Compound & Space group & Case & Method & Remark & Cell volume per atom [A^3/atom] & observed \\
\hline
chalcopyrite zinc tin diarsenide & - & -1.5% biaxial strain in the (001) plane & N12 & - & 24.7 & unstrained ZnSnAs2 (I-42d): volume = 25.04 Å³/atom (diffraction) \\
Ir3Ni5 & Cmmm & - & r2SCAN meta-GGA & - & 12.0 & - \\
vanadium(V) fluoride & No. 85 & - & optB88-vdW & - & 13.2 & VF5 (Pnma): volume = 14.16 Å³/atom (diffraction) \\
C16H30Si2 & No. 2 & at 1.5 GPa & HSE06+D3(BJ) & - & 8.0 & C16H30Si2 (P-1) at ambient pressure: volume = 9.78 Å³/atom (178 K, diffraction) \\
CGe2Si7 & No. 160 & - & DFT (PBEsol) & - & 18.7 & - \\
CoSn & No. 12 & - & SG4 & - & 15.8 & - \\
Al5CoNiRu3 & No. 99 & - & HSE06 hybrid DFT & - & 12.6 & - \\
Au2CTi2 & No. 166 & - & MS2 & - & 14.4 & - \\
Co2FeGa2Ir2Zn & No. 99 & - & MACE-MPA-0 (machine-learned potential) & - & 13.0 & - \\
SrCuSF & P4/nmm & - & r2SCAN+D3(BJ) & - & 16.5 & volume = 16.94 Å³/atom (diffraction) \\
GaHf2O6Rb & No. 123 & +3% biaxial strain in the (110) plane & MACE-MPA-0+D3(BJ) (machine-learned potential) & - & 15.2 & - \\
Se2Sr & No. 58 & - & WC & - & 32.6 & - \\
CoIr & No. 221 & - & DFT-LDA & not the ground state & 12.0 & - \\
NO2ScZr & No. 24 & - & DFT (PBEsol) & - & 12.3 & - \\
indium orthotantalate & No. 30 & - & DFT (PBEsol) & - & 12.1 & InTaO4 (P2/c): volume = 11.98 Å³/atom (diffraction) \\
La2Pd2Ag & Cmmm & -2% biaxial strain in the (001) plane & DFT (PBEsol) & - & 23.1 & - \\